{"formula": "Ruddlesden-Popper strontium orthostannate", "sg": "I4/mmm", "case": "(100) in-plane biaxial strain of -2.4%", "experiment": "unstrained Sr2SnO4 (K2MgF4 type, I4/mmm): a = 4.037, c = 12.53 Å", "xc": "DFT (PBEsol)", "c-axis length [Å]": 12.25, "crystallographic density D_x [g cm⁻³]": 5.935, "mean nearest-neighbor separation [Å]": 2.104, "d_min(Sr–first shell) [Å]": 2.316, "distance from strontium to the furthest atom in its first coordination sphere [Å]": 2.316, "strain component in the direction normal to (100) [%]": 1.431}
{"formula": "MgSn5O6", "sg": "P4mm", "xc": "rev-vdW-DF2", "remark": "doubtful", "c-axis length [Å]": 14.37}
{"formula": "LiAuTaCl6", "sg": "R3", "case": "-3% strain applied along the [1-100] axis", "xc": "rev-vdW-DF2", "c-axis length [Å]": 17.51, "crystallographic density D_x [g cm⁻³]": 4.818, "mean nearest-neighbor separation [Å]": 2.418, "d_min(Au–first shell) [Å]": 2.449, "distance from gold to the furthest atom in its first coordination sphere [Å]": 2.552, "mean transverse strain ε_trans [%]": 1.176}
{"formula": "NbMo3N4", "sg": "P-6m2", "case": "(10-10) in-plane biaxial strain of +1%", "xc": "DFT (r2SCAN)", "c-axis length [Å]": 11.55, "crystallographic density D_x [g cm⁻³]": 8.744, "mean nearest-neighbor separation [Å]": 2.173, "d_min(N–first shell) [Å]": 2.139, "distance from nitrogen to the furthest atom in its first coordination sphere [Å]": 2.259, "strain component in the direction normal to (10-10) [%]": -0.659}
{"formula": "rhombohedral perovskite cesium germanium trichloride", "case": "+0.75% strain applied along the [1-100] axis", "experiment": "unstrained CsGeCl3 (hexagonal): density 3.15 g/cm³ (298 K)", "xc": "DFT (PBE)", "c-axis length [Å]": 9.695, "crystallographic density D_x [g cm⁻³]": 3.070, "mean nearest-neighbor separation [Å]": 2.702, "d_min(Cs–first shell) [Å]": 3.874, "distance from cesium to the furthest atom in its first coordination sphere [Å]": 3.986, "mean transverse strain ε_trans [%]": -0.216}
{"formula": "Sr2Cd4TlIn", "sg": "R-3m", "xc": "DFT (PBEsol)", "remark": "doubtful", "c-axis length [Å]": 25.82}
{"formula": "ordered PdTe0.5Se1.5", "sg": "Pc", "case": "(001) in-plane biaxial strain of -4.5%", "xc": "rev-vdW-DF2", "remark": "doubtful", "c-axis length [Å]": 7.113, "distance from tellurium to the furthest atom in its first coordination sphere [Å]": 2.878}
{"formula": "GaAlO3", "sg": "R32", "case": "(11-20) in-plane biaxial strain of -3.6%", "xc": "DFT (PBEsol)", "c-axis length [Å]": 25.58, "crystallographic density D_x [g cm⁻³]": 5.508, "mean nearest-neighbor separation [Å]": 1.849, "d_min(Ga–first shell) [Å]": 1.860, "distance from gallium to the furthest atom in its first coordination sphere [Å]": 2.085, "strain component in the direction normal to (11-20) [%]": 2.603}
{"formula": "Mg2BVO6", "sg": "R3", "case": "-4.5% strain applied along the [11-20] axis", "xc": "DFT (PBEsol)", "c-axis length [Å]": 14.35, "crystallographic density D_x [g cm⁻³]": 3.680, "mean nearest-neighbor separation [Å]": 1.634, "d_min(V–first shell) [Å]": 1.691, "distance from vanadium to the furthest atom in its first coordination sphere [Å]": 1.696, "mean transverse strain ε_trans [%]": 1.278}
{"formula": "SnSi2", "sg": "P6/mmm", "xc": "DFT (r2SCAN)", "remark": "doubtful", "c-axis length [Å]": 4.150}
{"formula": "Cs2PbSnCl6", "sg": "P4/m", "case": "-3% strain applied along the [110] axis", "xc": "DFT (PBEsol)", "c-axis length [Å]": 5.666, "crystallographic density D_x [g cm⁻³]": 4.052, "mean nearest-neighbor separation [Å]": 2.913, "d_min(Cl–first shell) [Å]": 2.722, "distance from chlorine to the furthest atom in its first coordination sphere [Å]": 2.845, "mean transverse strain ε_trans [%]": 0.572}
{"formula": "La2SSe2", "sg": "P-6m2", "case": "(10-10) in-plane biaxial strain of -0.5%", "xc": "DFT (PBE)", "c-axis length [Å]": 9.390, "crystallographic density D_x [g cm⁻³]": 4.446, "mean nearest-neighbor separation [Å]": 2.916, "d_min(La–first shell) [Å]": 2.676, "distance from lanthanum to the furthest atom in its first coordination sphere [Å]": 3.153, "strain component in the direction normal to (10-10) [%]": 0.529}
{"formula": "TaTi4C5", "sg": "I4/mmm", "case": "(100) in-plane biaxial strain of +0.8%", "xc": "DFT (PBE)", "c-axis length [Å]": 21.96, "crystallographic density D_x [g cm⁻³]": 6.808, "mean nearest-neighbor separation [Å]": 2.165, "d_min(Ti–first shell) [Å]": 2.136, "distance from titanium to the furthest atom in its first coordination sphere [Å]": 2.264, "strain component in the direction normal to (100) [%]": -0.434}
{"formula": "KYS2", "sg": "R-3m", "case": "+3% strain applied along the [1-100] axis", "experiment": "unstrained KYS2 (α-NaFeO2 type, R-3m): a = 4.022, c = 21.85 Å", "xc": "DFT (PBE)", "c-axis length [Å]": 21.94, "crystallographic density D_x [g cm⁻³]": 2.999, "mean nearest-neighbor separation [Å]": 2.883, "d_min(K–first shell) [Å]": 3.217, "distance from potassium to the furthest atom in its first coordination sphere [Å]": 3.241, "mean transverse strain ε_trans [%]": -0.678}
{"formula": "ordered Ta0.5Nb0.5C", "sg": "P-6m2", "case": "(10-10) in-plane biaxial strain of -1.2%", "xc": "DFT (PBE)", "c-axis length [Å]": 10.59, "crystallographic density D_x [g cm⁻³]": 10.96, "mean nearest-neighbor separation [Å]": 2.210, "d_min(Ta–first shell) [Å]": 2.176, "distance from tantalum to the furthest atom in its first coordination sphere [Å]": 2.312, "strain component in the direction normal to (10-10) [%]": 0.730}
{"formula": "MgZn4S3Se2", "sg": "R3m", "case": "+1.2% strain applied along the [1-100] axis", "xc": "DFT (PBE)", "c-axis length [Å]": 48.55, "crystallographic density D_x [g cm⁻³]": 4.035, "mean nearest-neighbor separation [Å]": 2.407, "d_min(S–first shell) [Å]": 2.355, "distance from sulfur to the furthest atom in its first coordination sphere [Å]": 2.471, "mean transverse strain ε_trans [%]": -0.347}
{"formula": "Cu2CdSnO4", "sg": "P312", "case": "(10-10) in-plane biaxial strain of +3%", "xc": "DFT (PBEsol)", "c-axis length [Å]": 11.94, "crystallographic density D_x [g cm⁻³]": 6.161, "mean nearest-neighbor separation [Å]": 1.935, "d_min(O–first shell) [Å]": 1.816, "distance from oxygen to the furthest atom in its first coordination sphere [Å]": 1.897, "strain component in the direction normal to (10-10) [%]": -3.009}
{"formula": "PbSiGe2", "sg": "P-4m2", "case": "+2.4% strain applied along the [100] axis", "xc": "DFT (PBEsol)", "c-axis length [Å]": 5.956, "crystallographic density D_x [g cm⁻³]": 6.051, "mean nearest-neighbor separation [Å]": 2.515, "d_min(Si–first shell) [Å]": 2.451, "distance from silicon to the furthest atom in its first coordination sphere [Å]": 2.473, "mean transverse strain ε_trans [%]": -0.605}
{"formula": "wurtzite AlN", "sg": "P63mc", "case": "-1.6% biaxial strain in the (10-10) plane", "experiment": "unstrained AlN (hcp, P63mc): a = 3.11, c = 4.975 Å; unstrained AlN (wurtzite, P63mc): density 3.27 g/cm³ (ceramic)", "xc": "DFT (PBEsol)", "c-axis length [Å]": 4.904, "crystallographic density D_x [g cm⁻³]": 3.325, "mean nearest-neighbor separation [Å]": 1.877, "d_min(N–first shell) [Å]": 1.877, "distance from nitrogen to the furthest atom in its first coordination sphere [Å]": 1.888, "strain component in the direction normal to (10-10) [%]": 1.065}
{"formula": "Ca3AsPO8", "sg": "R3m", "case": "+3% strain applied along the [11-20] axis", "xc": "DFT (PBEsol)", "c-axis length [Å]": 18.59, "crystallographic density D_x [g cm⁻³]": 3.722, "mean nearest-neighbor separation [Å]": 1.774, "d_min(O–first shell) [Å]": 1.540, "distance from oxygen to the furthest atom in its first coordination sphere [Å]": 1.710, "mean transverse strain ε_trans [%]": -0.725}
{"formula": "Hf3Mo3Sn2", "sg": "R32", "case": "+2.4% biaxial strain in the (11-20) plane", "xc": "DFT (r2SCAN)", "c-axis length [Å]": 9.335, "crystallographic density D_x [g cm⁻³]": 11.50, "mean nearest-neighbor separation [Å]": 2.729, "d_min(Hf–first shell) [Å]": 2.633, "distance from hafnium to the furthest atom in its first coordination sphere [Å]": 3.443, "strain component in the direction normal to (11-20) [%]": -2.642}
{"formula": "AlGa2SbAs2", "sg": "P3m1", "case": "(10-10) in-plane biaxial strain of +2%", "xc": "DFT (PBEsol)", "c-axis length [Å]": 10.30, "crystallographic density D_x [g cm⁻³]": 4.773, "mean nearest-neighbor separation [Å]": 2.507, "d_min(As–first shell) [Å]": 2.475, "distance from arsenic to the furthest atom in its first coordination sphere [Å]": 2.525, "strain component in the direction normal to (10-10) [%]": -1.248}
{"formula": "Sr2Fe2OS2F2", "sg": "I4/mmm", "case": "-1% uniaxial strain along [100]", "experiment": "unstrained Sr2Fe2OS2F2 (tetragonal layered oxychalcogenide, I4/mmm): a = 4.036, c = 17.991 Å (300 K, neutron powder diffraction)", "xc": "DFT (PBE)", "c-axis length [Å]": 18.31, "crystallographic density D_x [g cm⁻³]": 4.551, "mean nearest-neighbor separation [Å]": 2.350, "d_min(F–first shell) [Å]": 2.481, "distance from fluorine to the furthest atom in its first coordination sphere [Å]": 2.495, "mean transverse strain ε_trans [%]": 0.312}
{"formula": "Pb2SnTiO6", "sg": "P4mm", "xc": "DFT (PBE)", "remark": "doubtful", "c-axis length [Å]": 4.316}
{"formula": "PZT 50/50 (Pb2ZrTiO6)", "sg": "Pmm2", "xc": "DFT (PBE)", "remark": "doubtful", "c-axis length [Å]": 4.487}
{"formula": "boron antimonide (BSb)", "sg": "P-6m2", "xc": "rev-vdW-DF2", "remark": "doubtful", "c-axis length [Å]": 7.666}
{"formula": "InGaAsSb", "sg": "P3m1", "case": "(10-10) in-plane biaxial strain of +1.6%", "xc": "DFT-LDA", "c-axis length [Å]": 7.175, "crystallographic density D_x [g cm⁻³]": 5.635, "mean nearest-neighbor separation [Å]": 2.591, "d_min(In–first shell) [Å]": 2.628, "distance from indium to the furthest atom in its first coordination sphere [Å]": 2.720, "strain component in the direction normal to (10-10) [%]": -1.310}
{"formula": "Pb2HfNbO6", "sg": "P4/mmm", "case": "(100) in-plane biaxial strain of +2.25%", "xc": "DFT (PBEsol)", "c-axis length [Å]": 8.329, "crystallographic density D_x [g cm⁻³]": 9.300, "mean nearest-neighbor separation [Å]": 2.207, "d_min(Hf–first shell) [Å]": 2.011, "distance from hafnium to the furthest atom in its first coordination sphere [Å]": 2.123, "strain component in the direction normal to (100) [%]": -1.273}
{"formula": "tetragonal BaTiO3", "sg": "P4mm", "case": "-1.5% biaxial strain in the (100) plane", "experiment": "unstrained BaTiO3 (tetragonal perovskite, P4mm): a = 3.99, c = 4.04 Å; unstrained BaTiO3 (tetragonal, P4mm): density 6.01 g/cm³ (single crystal)", "xc": "DFT (PBEsol)", "c-axis length [Å]": 4.000, "crystallographic density D_x [g cm⁻³]": 6.194, "mean nearest-neighbor separation [Å]": 2.087, "d_min(Ti–first shell) [Å]": 1.857, "distance from titanium to the furthest atom in its first coordination sphere [Å]": 2.142, "strain component in the direction normal to (100) [%]": 1.054}
{"formula": "MgGeTi2O6", "sg": "R3", "case": "-3% biaxial strain in the (11-20) plane", "xc": "DFT (PBEsol)", "c-axis length [Å]": 13.79, "crystallographic density D_x [g cm⁻³]": 4.552, "mean nearest-neighbor separation [Å]": 1.908, "d_min(O–first shell) [Å]": 1.836, "distance from oxygen to the furthest atom in its first coordination sphere [Å]": 2.425, "strain component in the direction normal to (11-20) [%]": 2.958}
{"formula": "NaLiNb2O6", "sg": "R3", "case": "(10-10) in-plane biaxial strain of +1%", "xc": "DFT (PBE)", "c-axis length [Å]": 14.14, "crystallographic density D_x [g cm⁻³]": 4.342, "mean nearest-neighbor separation [Å]": 1.954, "d_min(Li–first shell) [Å]": 2.149, "distance from lithium to the furthest atom in its first coordination sphere [Å]": 2.377, "strain component in the direction normal to (10-10) [%]": -0.605}
{"formula": "ordered W0.75Mo0.25Fe2", "sg": "P3m1", "case": "(10-10) in-plane biaxial strain of -1%", "xc": "DFT (PBE)", "remark": "doubtful", "c-axis length [Å]": 7.701, "crystallographic density D_x [g cm⁻³]": 12.56, "mean nearest-neighbor separation [Å]": 2.425, "d_min(Fe–first shell) [Å]": 2.251, "distance from iron to the furthest atom in its first coordination sphere [Å]": 2.396, "strain component in the direction normal to (10-10) [%]": 0.688}